DFT results

Calculations on Cd2SSe (P-4m2) (+3% biaxial strain in the (110) plane) with PBE yield a volume of 28.3 Å³ per atom. Calculations on Hf2Ti3N5 (R-3m) with PET-OMAD-S (machine-learned potential) yield a volume of 10.2 Å³ per atom. Calculations on orthorhombic AlGa₃N₂As₂ (#35) with MACE-MPA-0 (machine-learned potential) (remark: doubtful: it relaxed to a cell whose proportions differ from the given one's by over 8%) yield a volume of 16.6 Å³ per atom. With PBEsol, we obtain for Ge3SiC (R3m) (-2% uniaxial strain along [0001]) a volume of 17.6 Å³ per atom. With rVV10, we obtain for orthorhombic AlB₂N₃ (#42) a volume of 10.4 Å³ per atom. With LDA, we obtain for orthorhombic ReMo₃S₈ (#44) a volume of 16.7 Å³ per atom. Calculations on phoenicochroite (Pb₂CrO₅) with PBEsol yield a volume of 16.0 Å³ per atom. Measurements on Pb2CrO5 (C2/m) find a volume of 16.03 Å³/atom (diffraction). With PBEsol, we obtain for trigonal PtRhRu₂ (#156) a volume of 13.9 Å³ per atom. With GFN1-xTB (tight binding), we obtain for monoclinic GeSi₆C (#6) (biaxial ε_∥ = +1%, (010) plane) a volume of 19.5 Å³ per atom. With PET-OMAD-S (machine-learned potential), we obtain for hexagonal TaInC₂ (#186) a volume of 15.1 Å³ per atom. Calculations on monoclinic SnSSe (#8) (biaxial ε_∥ = +1%, (001) plane) with PBE+D3(BJ) yield a volume of 24.4 Å³ per atom. With PBE, we obtain for MgCdSSe (P3m1) (-1.6% biaxial strain in the (10-10) plane) a volume of 25.9 Å³ per atom. Calculations on tetragonal Na₂SiBrI₅ (#107) with LDA yield a volume of 35.3 Å³ per atom. Calculations on orthorhombic MnCs₂Te₂ (#72) with r2SCAN yield a volume of 44.8 Å³ per atom. Measurements on it find a volume of 43.20 Å³/atom (diffraction). With EAM (force field), we obtain for trigonal CuNiCo (#156) (biaxial ε_∥ = -1.5%, (101̄0) plane) a volume of 11.1 Å³ per atom. With CHGNet 0.3.0 (machine-learned potential), we obtain for CoNi3Si8 (C2/m) a volume of 13.1 Å³ per atom. With r2SCAN, we obtain for GeSi2 (Imm2) a volume of 20.9 Å³ per atom. Calculations on monoclinic Pb₆OS₅ (#12) with PBE yield a volume of 25.4 Å³ per atom. With PBE, we obtain for rhombohedral Al₂BiLaO₆ (#155) (biaxial ε_∥ = -0.75%, (0001) plane) a volume of 11.0 Å³ per atom. Calculations on MoSSe (P-6m2) (+1% biaxial strain in the (0001) plane) with GFN1-xTB (tight binding) (remark: doubtful: it relaxed to a cell whose proportions differ from the given one's by over 8%) yield a volume of 19.3 Å³ per atom. With PBE, we obtain for HfTa2V4N7 (C2/m) a volume of 10.0 Å³ per atom. With PBEsol, we obtain for Li2MnF6 (Cmmm) a volume of 10.8 Å³ per atom. In the lab, Li2MnF6 (P-3m1) shows a volume of 10.44 Å³/atom (diffraction). With AM05, we obtain for hexagonal ZrHf₅N₆ (#187) a volume of 11.5 Å³ per atom. Calculations on monoclinic SnGeSi₂O₈ (#6) with PBEsol yield a volume of 9.3 Å³ per atom. With PBE+D3(BJ), we obtain for trigonal AlB₃N₂P₂ (#156) (under an applied pressure of 1.5 GPa) a volume of 9.6 Å³ per atom. Calculations on Sr2ZrTiO6 (Amm2) with LDA yield a volume of 12.8 Å³ per atom. Calculations on cubic SnNaSc (#216) with PET-MAD-S 1.6 (machine-learned potential) yield a volume of 25.6 Å³ per atom. With rev-vdW-DF2, we obtain for hexagonal MoWSe₂Te₂ (#187) a volume of 22.9 Å³ per atom. Calculations on trigonal In₂Ti₄CN (#164) (+3% axial strain in the [112̄0] direction) with MACE-MPA-0 (machine-learned potential) yield a volume of 15.2 Å³ per atom. With PW91, we obtain for D022 Al₃Nb (#139) (+3.6% axial strain in the [001] direction) a volume of 16.5 Å³ per atom. With PBE+D3(BJ), we obtain for trigonal GeSnSe₃Te (#156) a volume of 25.2 Å³ per atom. Calculations on K5F3Cl2 (R-3m) (at 3 GPa) with LDA yield a volume of 19.5 Å³ per atom.